Calculated properties

Compound	Symmetry	Theory	Formation energy [eV per atom]	observed
Ti2ON	#166	GGA-PBE	-2.11	-
Ni6BAs2	P-62m	r²SCAN	-0.27	-
lithium chromate (Li2CrO4)	#146	GGA-PBE	-2.04	Li2CrO4 (R-3): formation enthalpy = -331.9 kcal/mol (298 K)
Lu2NiPb2	#12	r²SCAN	-0.42	-
Ca2Ru3Rh3B4	P6/mmm	r²SCAN	-0.50	-
HfVP	#62	r²SCAN	-1.17	-
Pd6Si2P	#174	r²SCAN	-0.63	-
KBe2PS	I4mm	r²SCAN	-0.88	-
InAlTe2	I4/mcm	r²SCAN	-0.47	-
SrRh2B2	#70	GGA-PBE	-0.56	-
Sn4SF6	R3	rev-vdW-DF2	-1.99	-
MgZr2N3	#71	r²SCAN	-1.73	-
lead iodide (PbI2)	#194	r²SCAN+rVV10	-0.65	PbI2 (P-3m1): formation enthalpy = -175.5 kJ/mol (standard enthalpy quoted from a thermochemical table)
Cs2ScF5	P4/mmm	r²SCAN	-3.68	-
Pb2TiReO6	#12	r²SCAN	-1.96	-
Sc2FeRh4SiB2	P4/mbm	r²SCAN	-0.89	-
NaV2HO2	#164	r²SCAN	-1.68	-
RbNb3O4F2	C2	r²SCAN	-2.67	-
sodium hydroxide (NaOH)	#198	r²SCAN	-1.40	NaOH (α, Cmcm): formation enthalpy = -426.6 kJ/mol (298 K)
CuCo2O4	I41/amd	r²SCAN	-1.19	-
LaCeAs	#139	r²SCAN	-1.20	-
InOsTcO6	P-421m	r²SCAN	-1.48	-
K2Fe3U2O10	#1	r²SCAN+U	-2.44	-
Y2AuIn	#123	GGA-PBE	-0.70	-